Simulation summary

tetragonal TlF (thallium fluoride) (space group #129) by r2SCAN+rVV10 → atomic volume 20.4 Å3/atom [lab value: volume 21.91 Å³/atom (diffraction)]
orthorhombic NaZn2GaO4 (space group #31) by r2SCAN meta-GGA → atomic volume 12.3 Å3/atom
monoclinic Li3Be2I7 (space group #5) by r2SCAN+rVV10 → atomic volume 31.6 Å3/atom
orthorhombic SrNpN3 (space group #72) by r2SCAN meta-GGA → atomic volume 14.9 Å3/atom
orthorhombic InAlO2 (space group #61) by r2SCAN meta-GGA → atomic volume 15.3 Å3/atom
orthorhombic NaNbO2(OH)2 (space group #43) by DFT (PBEsol) → atomic volume 9.6 Å3/atom
trigonal AgScP2Se6 (space group #163) by HSE06+D3 → atomic volume 22.9 Å3/atom
tetragonal YB2C2 (space group #127) by r2SCAN meta-GGA → atomic volume 10.2 Å3/atom
monoclinic LuO(OH) (lutetium oxyhydroxide) (space group #11) by r2SCAN+rVV10 → atomic volume 10.2 Å3/atom
Mg4ScO4N (space group I4/mmm) by r2SCAN meta-GGA → atomic volume 9.9 Å3/atom
cubic AlPCl8 (space group #216) by r2SCAN+D4 → atomic volume 28.8 Å3/atom
orthorhombic CsAuSe (space group #63) by r2SCAN+rVV10 → atomic volume 34.8 Å3/atom [lab value: volume 35.34 Å³/atom (diffraction)]
monoclinic Al2Se3 (aluminum selenide) (space group #9) by HSE06+D3 → atomic volume 23.7 Å3/atom [lab value: volume 24.63 Å³/atom (diffraction)]
cubic CuBeSi (space group #216) by r2SCAN meta-GGA → atomic volume 12.5 Å3/atom
cubic Ce5Ru3Al2 (space group #199) by r2SCAN meta-GGA → atomic volume 22.6 Å3/atom
anti-Ruddlesden-Popper Ca4Sb2O (space group I4/mmm) by HSE06 hybrid DFT → atomic volume 25.6 Å3/atom [lab value: volume 25.53 Å³/atom (diffraction)]
tetragonal Hf17Pd17Sn16H4 (space group #82) by r2SCAN meta-GGA → atomic volume 19.9 Å3/atom
TaMo2S6 (space group P3m1) by r2SCAN meta-GGA → atomic volume 19.4 Å3/atom
NaBiS2 (space group I41/amd) by r2SCAN+rVV10 → atomic volume 23.0 Å3/atom
orthorhombic PaNiSn (space group #62) by r2SCAN meta-GGA → atomic volume 20.5 Å3/atom
hexagonal NaZnP (space group #194) by r2SCAN+rVV10 → atomic volume 19.5 Å3/atom
AgAu3Br4 (space group P222) by vdW-DF-cx → atomic volume 25.7 Å3/atom
PdB (space group P213) by r2SCAN meta-GGA → atomic volume 11.5 Å3/atom
Ir3ZnGa2 (space group P4/mmm) by r2SCAN meta-GGA → atomic volume 13.7 Å3/atom
LiBO2 (space group I-42m) by r2SCAN+rVV10 → atomic volume 13.1 Å3/atom [lab value: LiBO2 (P21/c): volume 9.26 Å³/atom (diffraction)]
RbSrCl3 (space group Pm-3m) by rev-vdW-DF2 → atomic volume 35.5 Å3/atom
L10 PtZn by r2SCAN meta-GGA → atomic volume 14.2 Å3/atom [lab value: volume 14.40 Å³/atom (diffraction)]
cubic Ra2ScAsO6 (space group #225) by r2SCAN meta-GGA → atomic volume 13.4 Å3/atom
trigonal SrCdBiH (space group #164) by r2SCAN meta-GGA → atomic volume 25.5 Å3/atom
orthorhombic Ra2Au3Ge5 (space group #72) by r2SCAN meta-GGA → atomic volume 23.7 Å3/atom
3R-zirconium dichloride (space group #160) by r2SCAN+rVV10 → atomic volume 21.4 Å3/atom [lab value: volume 21.33 Å³/atom (diffraction)]
cubic Ca3PbSe (space group #221) by r2SCAN+rVV10 → atomic volume 32.3 Å3/atom